Simulation summary

formula; symmetry; system; method; result; experimental value
ordered Mg0.5Zn0.5O; Pmmn; +2% equibiaxial strain in (100); r2SCAN; "lattice parameter along the a axis 2.967 Å; b 4.316 Å; c-axis lattice parameter 6.108 Å; density 5.166 g/cm³; mean NN distance 2.116 Å; distance from magnesium to the closest atom in its first coordination shell 2.104 Å"; -
PdCu2In; P4/mmm; -; r2SCAN; "lattice parameter along the a axis 3.899 Å; c-axis lattice parameter 3.828 Å; density 9.938 g/cm³; mean NN distance 2.732 Å"; -
BaMgCu; P4/nmm; -; r2SCAN; "lattice parameter along the a axis 4.399 Å; c-axis lattice parameter 9.407 Å; density 4.108 g/cm³; mean NN distance 2.959 Å; average bond length from Cu to its 4 closest atoms 2.736 Å"; -
CsTlO2; R-3m; -2.25% equibiaxial strain in (0001); r2SCAN; "lattice parameter along the a axis 3.471 Å; c-axis lattice parameter 20.39 Å; density 8.643 g/cm³; mean NN distance 2.492 Å; distance from thallium to the closest atom in its first coordination shell 2.326 Å; d_max from Tl to its first coordination shell 2.326 Å"; unstrained CsTlO2 (α-NaFeO2 type, R-3m): a = 3.39, c = 20.8 Å
wurtzite cadmium sulphide; P6_3mc; +0.5% equibiaxial strain in (11-20); r2SCAN; "lattice parameter along the a axis 4.177 Å; c-axis lattice parameter 6.808 Å; density 4.689 g/cm³; mean NN distance 2.550 Å; distance from cadmium to the closest atom in its first coordination shell 2.550 Å; d_max from Cd to its first coordination shell 2.557 Å"; "unstrained CdS (P63mc): density = 4.82 g/cm³ (300 K); unstrained CdS (wurtzite, P63mc): a = 4.13, c = 6.74 Å (300 K)"
KC2N2Br; C2/m; -; PBEsol; "lattice parameter along the a axis 7.323 Å; b 4.418 Å; c-axis lattice parameter 9.067 Å; density 1.940 g/cm³; mean NN distance 1.601 Å; average bond length from Br to its 2 closest atoms 2.095 Å"; -
SBr; Aea2; under 2 GPa pressure; HSE06+D3; "lattice parameter along the a axis 13.41 Å; b 6.448 Å; c-axis lattice parameter 4.939 Å; density 3.482 g/cm³; mean NN distance 2.079 Å; distance from bromine to the closest atom in its first coordination shell 2.231 Å"; SBr (Aea2): a = 13.49, b = 6.788, c = 5.245 Å (diffraction, on the paper's own axes)
Pt3S2Se2Te2; P3m1; -; r²SCAN+D3(BJ); "lattice parameter along the a axis 3.783 Å; c-axis lattice parameter 15.41 Å; density 9.235 g/cm³; mean NN distance 2.526 Å"; -
Y2FeZnC; P4/mmm; +1.2% uniaxial strain along [110]; r2SCAN; "lattice parameter along the a axis 4.970 Å; c-axis lattice parameter 3.633 Å; density 5.756 g/cm³; mean NN distance 2.336 Å; distance from iron to the closest atom in its first coordination shell 1.816 Å; d_max from Fe to its first coordination shell 1.816 Å"; -
CrIr; Pmma; -; r2SCAN; "lattice parameter along the a axis 4.182 Å; b 2.671 Å; c-axis lattice parameter 4.588 Å; density 15.83 g/cm³; mean NN distance 2.566 Å"; -
8H-silicon carbide; -; -; r2SCAN; "lattice parameter along the a axis 3.079 Å; c-axis lattice parameter 20.14 Å; density 3.222 g/cm³; mean NN distance 1.885 Å; distance from silicon to the closest atom in its first coordination shell 1.885 Å; d_max from Si to its first coordination shell 1.893 Å"; "a = 3.079, c = 20.147 Å (8H, 300 K); SiC (hexagonal, P63mc): density = 3.21 g/cm³ (293 K)"
V2SiMoC4; P3m1; -1.5% equibiaxial strain in (0001); r2SCAN; "lattice parameter along the a axis 3.098 Å; c-axis lattice parameter 10.86 Å; density 5.042 g/cm³; mean NN distance 1.908 Å; distance from vanadium to the closest atom in its first coordination shell 1.886 Å; d_max from V to its first coordination shell 2.030 Å"; -